DFT results

[HSE06] Hg2Zn2Se3Te [P-4m2], neutral Zn-on-Se antisite (next to 4 Zn), 32-atom cell (remark: doubtful): calculated largest eigenvalue gap in the neighborhood of the Fermi level = 0.532 eV, cell spin magnetic moment = 0.499 Bohr magnetons, max. atomic spin moment m_s = 0.046 Bohr magnetons
[HISS] In3Ga5N8 [Pm], neutral In vacancy (site 1 of 3), 32-atom cell: calculated largest eigenvalue gap in the neighborhood of the Fermi level = 1.134 eV, calculated gap between the highest occupied and lowest unoccupied levels = 1.134 eV, cell spin magnetic moment = 3 Bohr magnetons, max. atomic spin moment m_s = 0.734 Bohr magnetons
[SCAN+rVV10] scheelite NbLaO₄, As-for-Nb substitution, 1/10 substitution: calculated largest eigenvalue gap in the neighborhood of the Fermi level = 4.649 eV, calculated gap between the highest occupied and lowest unoccupied levels = 4.649 eV [experiment: undoped NbLaO4 (monoclinic fergusonite, C2/c): band gap = 4.35 eV (powder, UV-vis diffuse reflectance)]
[DD-RSH-CAM] hexagonal LiO [P63/mmc], Ag substituting for Li (site 2 of 2), 1 in 16: calculated largest eigenvalue gap in the neighborhood of the Fermi level = 6.235 eV, calculated gap between the highest occupied and lowest unoccupied levels = 6.235 eV [experiment: undoped LiO (P63/mmc): optical gap = 3.0 eV (powder, 295 K, UV/Vis diffuse reflectance)]
[LDA] CrCdTlCl₆ [P312]: calculated largest eigenvalue gap in the neighborhood of the Fermi level = 1.406 eV, calculated gap between the highest occupied and lowest unoccupied levels = 1.406 eV
[HSE06] Ba2Cu2SSe2 [C2/m]: calculated largest eigenvalue gap in the neighborhood of the Fermi level = 2.027 eV, calculated gap between the highest occupied and lowest unoccupied levels = 2.027 eV
[HSE12] Zr₃GeO₈ [Fmm2], S-for-O substitution (3-fold site), 1/16 substitution: calculated largest eigenvalue gap in the neighborhood of the Fermi level = 4.347 eV, calculated gap between the highest occupied and lowest unoccupied levels = 4.347 eV
[HSE06] K₃H₂F [Immm], O-for-F substitution, 1/5 substitution: calculated largest eigenvalue gap in the neighborhood of the Fermi level = 2.819 eV, calculated gap between the highest occupied and lowest unoccupied levels = 1.997 eV, cell spin magnetic moment = 1 Bohr magnetons, max. atomic spin moment m_s = 0.949 Bohr magnetons